First-principles data

Formula  Symmetry  System  Method  Remark  Result  lab value
Tc7Ni9  I4/mmm  (111) surface  r²SCAN  -  work function 5.11 eV  -
Cu2MoO5  C2/m  -  HSE  without LO-TO splitting  highest zone-center phonon 982 cm-1  -
MnVO₃-II  -  -  r²SCAN  -  volume 9.8 Å³/atom  -
pyrite-type SiP2  Pa-3  -  Meep, on r2SCAN  -  wire-grid extinction ratio at 193 nm 21.4 dB; wire-grid transmittance at 193 nm 46 %  -
Rh₃Tl₂S₂  #166  -  r2SCAN+rVV10  -  formation energy -0.41 eV/atom  -
HfZrO  Pmn21  -  r²SCAN  -  shear modulus 111 GPa; Young's modulus 275 GPa  -
Ba₂InOsO₆  #225  -  HSE  -  calculated least direct gap 2.63 eV  -
NiAs-type ScTe  -  -  r2SCAN, for the best-conducting or the mean polarisation  above a zero of ε1 at 2.05 eV that is too damped to count  energy of the lowest plasmon for the best-conducting or the mean polarisation 16.92 eV  -
ZrSeS  #156  -  r2SCAN+D4  -  density 4.54 g/cm³; energy above competing phases 0 meV/atom  -
La₂Ag₅Cd₅  #47  -  r²SCAN  -  volume 22.5 Å³/atom  -
TiV2C2  Immm  (010) surface  r²SCAN  -  surface energy 2.35 J/m2  -
Hf₂TaVN₂  #99  -  r²SCAN  -  highest vibration at Γ, without the longitudinal shift 543 cm⁻¹; lowest optical vibration 121 cm⁻¹; root-mean-square frequency of the vibrations 314 cm⁻¹  -
PbPr₂Se₄  #122  -  r2SCAN+rVV10  -  bulk modulus 66 GPa  -
HoCoSi₂  #63  (110) face, nonmagnetic calculation  r²SCAN  -  surface energy 1.68 J/m2  -
PbTeO₃  #76  (110) face  r²SCAN  -  surface energy 0.37 J/m2  -
AgHg₂GaS₄  #121  (101) face  r2SCAN+rVV10  -  surface energy 0.42 J/m2  -
RuRh₂  #139  -  r2SCAN+rVV10  -  calculated band gap 0.00 eV  -
YCu2Sn2  P4/nmm  -  r²SCAN  -  formation energy -0.37 eV/atom  -
Cd3Ti2O7  Cmc21  temperature: 300  HSE  -  lattice thermal conductivity in its best direction at 300 K by the Boltzmann equation in HSE06 2.51 W/(m K); mean lattice thermal conductivity with one isotope of each element at 300 K by the Boltzmann equation in HSE06 2.51 W/(m K); share of the heat-carrying phonons' scattering that is by four-phonon collisions at 300 K by the Boltzmann equation in HSE06 11.7 %; free path beyond which half of the heat is carried at 300 K by the Boltzmann equation in HSE06 30.2 nm; lattice thermal conductivity along a at 300 K by the Boltzmann equation in HSE06 2.50 W/(m K); lattice thermal conductivity along b at 300 K by the Boltzmann equation in HSE06 2.50 W/(m K)  -
ordered CuGa₀.₅Al₀.₅TeS  #5  (11-1) face  r²SCAN  -  surface energy 0.33 J/m2  -
ordered Mg₀.₂₅Zn₀.₇₅Te  #121  -  HSE  -  calculated band gap 2.46 eV  Mg0.25Zn0.75Te (alloy, F-43m): band gap = 2.4 eV (UV-vis-NIR transmittance)
AuAsO₄  #15  -  r2SCAN+U  -  calculated band gap 2.37 eV  -
Mg₂InPN₄  #31  -  Boltzmann equation in r2SCAN  -  share of the lattice thermal conductivity that is tunnelling between modes at 300 K by the Boltzmann equation in r2SCAN 0.60 %; ratio of the best direction's lattice thermal conductivity to the worst's at 300 K by the Boltzmann equation in r2SCAN 1.32; lattice thermal conductivity in its worst direction at 300 K by the Boltzmann equation in r2SCAN 25.17 W/(m K); mean width of the phonons, as a share of their frequency, at 300 K by the Boltzmann equation in r2SCAN 0.57 %; mean lattice thermal conductivity at 300 K by the Boltzmann equation in r2SCAN 30.15 W/(m K); mean lattice thermal conductivity in r2SCAN at 300 K in grains of 20 nm 4.99 W/(m K)  -
hexagonal Laves phase HfCr₂  -  -  r²SCAN  -  largest atomic moment 1.51 μB; magnetisation 0.00 T; size of the spin polarisation at Fermi level 0.00 %  -